DFT results

Ag1 Cl8 Cu1 In2 (space group P-4, no. 81) / SevenNet-l3i5 (machine-learned potential) (remark: doubtful: it relaxed to a cell whose proportions differ from the given one's by over 8%) / average volume per atom 32.4 Å³ per atom
TiVSi2 (space group Pmm2), +2.4% biaxial strain in the (010) plane / r²SCAN / lattice constant a 3.521 Å / b-axis lattice constant 7.310 Å / c 8.675 Å / volumetric mass density 4.610 g cm⁻³ / ⟨dNN⟩ 2.526 Å / d_min(V–first shell) 2.496 Å
Al3 Ga1 O6 (space group R3, no. 146) / GGA-PBE / lattice constant a 4.872 Å / c 13.24 Å / volumetric mass density 4.513 g cm⁻³ / ⟨dNN⟩ 1.887 Å / d_min(Al–first shell) 1.880 Å / longest center-to-vertex distance in the Al coordination polyhedron 2.005 Å
IrAl (space group Pm-3m), on the lattice of NiAl / GGA-PBE / DOS near EF (about ±0.2 eV) 0.196 states/eV per atom / mean carrier speed at the Fermi energy 5.526 10⁵ m/s
Co1 Ru1 Si4 (space group P4/mmm, no. 123) / GGA-PBE / average volume per atom 13.9 Å³ per atom
In1 N2 Sc1 (space group P4/mmm, no. 123), +3% uniaxial strain along [001], other dimensions held / SevenNet-0 (machine-learned potential) (remark: without LO-TO splitting) / highest-frequency Γ mode without LO–TO splitting 406 cm^-1
La2MnFeO6 (space group R-3), -1% uniaxial strain along [0001] / GGA-PBEsol (remark: not the ground state) / lattice constant a 5.536 Å / c 13.07 Å / volumetric mass density 6.957 g cm⁻³ / ⟨dNN⟩ 2.027 Å / d_min(O–first shell) 1.927 Å / longest center-to-vertex distance in the O coordination polyhedron 2.018 Å
Hf1 O8 Ti3 (space group P2, no. 3) / SevenNet-0 (machine-learned potential) / formation energy -3.19 eV atom⁻¹
Al1 Hf1 N6 Zr4 (space group Pm, no. 6) / r²SCAN (remark: doubtful: it includes the strain energy of another functional's geometry) / formation energy -1.81 eV atom⁻¹
Ba1 O6 Pb1 Sr1 Zr1 (space group F-43m, no. 216) / MACE-MPA-0 (machine-learned potential) / average volume per atom 15.6 Å³ per atom
LiCoAlF6 (space group P-31c) / PBE+U / net magnetization 0.00 μB per atom
Ag1 O3 W1 (space group Pm-3m, no. 221) / r²SCAN / formation energy -1.60 eV atom⁻¹
bismuth monotelluride (space group Fm-3m, no. 225) / PET-MAD-S 1.6 (machine-learned potential) (remark: without LO-TO splitting) / highest-frequency Γ mode without LO–TO splitting 91 cm^-1; vs experiment: BiTe (P-3m1): highest zone-centre phonon = 128 cm⁻¹ (film, Raman at room temperature)
cubic perovskite calcium stannate (space group Pm-3m, no. 221) / GGA-PBE / effective mass of electrons 0.22 m_0
TiPtSi (space group Pnma), -2.4% biaxial strain in the (100) plane / r²SCAN / average volume per atom 14.4 Å³ per atom
stishovite (silica) (space group P4_2/mnm, no. 136), +1.5% uniaxial strain along [110] / GGA-PBEsol / theoretical minimum vertical band gap 5.178 eV; vs experiment: unstrained SiO2 (P42/mnm): optical gap = 8.75 eV (single crystal, 290 K, optical absorption threshold)
Al3 Co1 Cu3 (space group R3m, no. 160) / DFT-LDA (remark: doubtful: it includes the strain energy of another functional's geometry) / formation energy -0.12 eV atom⁻¹
Au2 Se4 Sn1 Zn1 (space group Aem2, no. 39) / r²SCAN (remark: doubtful: it includes the strain energy of another functional's geometry) / energy per atom referenced to the I-4 atomic arrangement 50.88 meV/atom
S2 Se2 Te2 Ti3 (space group C2/m, no. 12) / rev-vdW-DF2 / volumetric mass density 4.941 g cm⁻³ / ⟨dNN⟩ 2.527 Å / lattice constant a 13.93 Å / b-axis lattice constant 3.532 Å / c 9.100 Å / β angle of the conventional unit cell 111.2 degrees
2H-silver gallium oxide (space group P6_3/mmc, no. 194), -3.6% biaxial strain in the (0001) plane, other dimensions held / rSCAN / theoretical minimum vertical band gap 2.299 eV; vs experiment: unstrained AgGaO2 (β, cristobalite structure, Pna21): band gap = 2.18 eV
MgRhGe3 (space group I4mm) / PET-OMat-S (machine-learned potential) / elastic stiffness constant C44 14.23 GPa / Poisson's ratio (Hill) 0.418
zincite (zinc oxide) / r²SCAN / average volume per atom 11.9 Å³ per atom; vs experiment: volume = 11.90 Å³/atom (298 K, diffraction)
Ta6 Ti1 (space group R-3, no. 148) / PET-OMat-S (machine-learned potential) / average volume per atom 18.1 Å³ per atom
Cd2 Mg1 Te3 (space group P3m1, no. 156) / WC / theoretical E_gap 1.02 eV